r2SCAN predicts that Pb3ZrTiSnO9 (Cm) (-1.5% biaxial strain parallel to (010)) has a lattice parameter a of 9.996 Å, a b lattice parameter of 5.787 Å, a length of lattice vector c of 6.979 Å, a calculated density of 8.421 g cm⁻³, an average nearest-neighbour interatomic distance of 2.070 Å and a shortest Sn–neighbor distance in the first coordination shell of 2.003 Å. RPA@r2SCAN gives Li4IrO4 (I4/m) (remark: not the ground state) a heat of formation of -1.64 eV per atom. PBEsol gives CuAu-ordered Ga2PAs (P-4m2) a volume of 21.3 Å³/atom. PBEsol gives Cu2Sb-type MnAlGe (P4/nmm) (-1.5% biaxial strain in the (001) plane) a DOS within ~0.2 eV of EF of 0.534 states/eV per atom, a degree of spin polarisation around EF of -34.42 %, a largest on-site spin moment of 1.862 Bohr magnetons, an elastic strain energy of 5.528 meV atom⁻¹ and an average in-plane stress (tensile positive) of -4.250 GPa. As measured, unstrained MnAlGe (P4/nmm) has an ordered moment of 1.4 μB (powder, for Mn, neutron diffraction). rVV10 predicts that C3H3BrN2O3 (P21/m) (-0.5% biaxial strain parallel to (001)) has a calculated Eg of 2.85 eV. optB88-vdW predicts that Zr3Se (Cmcm) (on the lattice of Ti3Se) has a calculated Eg of 0.00 eV. r2SCAN+D3(BJ) predicts that SeO2 (Pmc21) (+2% biaxial strain in the (010) plane, other dimensions held) has an average electron effective mass of 0.97 m_e. HSE06 gives ScMnS3 (Pnma) a net magnetization of 0.80 μB/atom. PET-OMat-S (machine-learned potential) predicts that Ca3W2N6 (I4/mmm) (+1% biaxial strain in the (001) plane) has a volume of 13.9 Å³/atom. LDA gives Co2Sn3 (P-4c2) a DOS within ~0.4 eV of EF of 0.760 states/eV per atom. PBEsol predicts that Ba2AuS2Br (R-3m) (remark: doubtful) has a directional harmonic mean hole mass ⟨1/mh*⟩⁻¹ of 2.665 m_e. WC gives plattnerite (lead(IV) oxide) (+1% biaxial strain parallel to (001)) a volume of 14.3 Å³/atom. Measurements on unstrained PbO2 (P42/mnm) find a volume of 13.88 Å³/atom (diffraction).